Melting point: calculated and measured

Rh2Si (Pnma). Calculations give 1824 K with PET-MAD, by thermodynamic integration, by a universal potential. Measurements give 1622 °C, or 1895 K.

Cu (Fm-3m). Calculations give 1407 K with DFT (PBEsol). Experiment gives 1357 K (approximate), 1083 °C, or 1356 K (ccp), 1080 °C, or 1353 K (fcc) and 1083 °C, or 1356.2 K (fcc, oxygen-free copper).

fluorite-type AuAl2. Calculations give 1417 K with r2SCAN meta-GGA and 1210 K with DFT (PBEsol). In the lab it is 1333 K.

C15 YAl2. Calculations give 1850 K with PET-MAD corrected by r2SCAN, by thermodynamic integration, 1842 K with r2SCAN meta-GGA and 1782 K with DFT (PBEsol). Experiment gives 1758 K.